Computed values

crystal	space group	case	functional	remark	result	experiment
MnFe2Ni9	#123	-	GGA-PBE	-	DOS near E_F (about ±0.4 eV) 0.811 states/eV per atom; spin polarization near E_F -34.44 %; maximum spin magnetic moment on a single atom 3.192 Bohr magnetons	-
BeSiP2	#160	neutral Be vacancy defect (VBe), supercell size: 52 atoms	PBE+D3	doubtful: the moment doesn't fit the electron count, so bands are partly filled on this k-mesh	net μ_spin per cell 0.749 Bohr magnetons; maximum spin magnetic moment on a single atom 0.066 Bohr magnetons	-
SnGeO4	Cmmm	(010) surface, 10.0 Å film	PW91	-	EA 6.37 eV	-
HfTiNbN3	I4mm	-	GGA-PBEsol	-	DOS near E_F (about ±0.4 eV) 0.353 states/eV per atom	-
ordered GaSe0.75S0.25	#8	nanosheet, 1-layer	r2SCAN+D3(BJ)	doubtful	EA 3.55 eV	-
W3S4Se2	#8	neutral W on the Se site (WSe) (site 2 of 2), 27-atom supercell, referenced to the pure elements	PET-OMat-S (machine-learned potential)	doubtful: it includes the strain energy of another functional's geometry	formation energy 5.41 eV	-
CoCuAl2	P4/mmm	(110) surface, 6.1 Å film	r²SCAN	doubtful: it includes the strain energy of another functional's geometry	surface energy γ 1.86 J m-2	-
CdHgSeTe(11-20)	#160	slab thickness = 6.7 Å	HSE	-	calculated band gap 1.68 eV	-
B-Ta2O5(001)	#15	slab thickness = 10.7 Å	r²SCAN	-	calculated lowest direct bandgap 3.384 eV	bulk Ta2O5 (Amm2): band gap 4.0 eV (powder, diffuse reflectance)
NaZnH3	#221	Cd-for-Na substitution (CdNa), on 1 of 8 sublattice sites	PET-OMat-S (machine-learned potential)	-	ΔE_sub 2.62 eV	-
ThCr2Si2-type BaRh2As2(101)	-	slab thickness = 11.5 Å	GGA-PBEsol	-	surface energy γ 0.97 J m-2	-
PdNiSn2	Pmn21	(100) surface, 3.9 Å film	GGA-PBEsol	-	surface energy γ 1.21 J m-2	-
Hf2PS2Cl	-	nanosheet	GGA-PBEsol	doubtful	EA 5.22 eV	-
Ti2IrPdSi4	Pm	neutral Ir vacancy, 32-atom cell, from the pure elements	PET-OMat-S (machine-learned potential)	-	formation energy 1.65 eV	-
Ti3MoSi8	#5	Hf-for-Ti substitution (HfTi) (site 2 of 2), on 1 of 15 sublattice sites	GGA-PBEsol	-	DOS near E_F (about ±0.4 eV) 0.409 states/eV per atom	-
rutile-type SiO2(001)	-	slab thickness = 5.4 Å	HSE06@PBE	-	calculated band gap 6.15 eV	bulk SiO2 (P42/mnm): optical gap 8.75 eV (single crystal, 290 K, optical absorption threshold)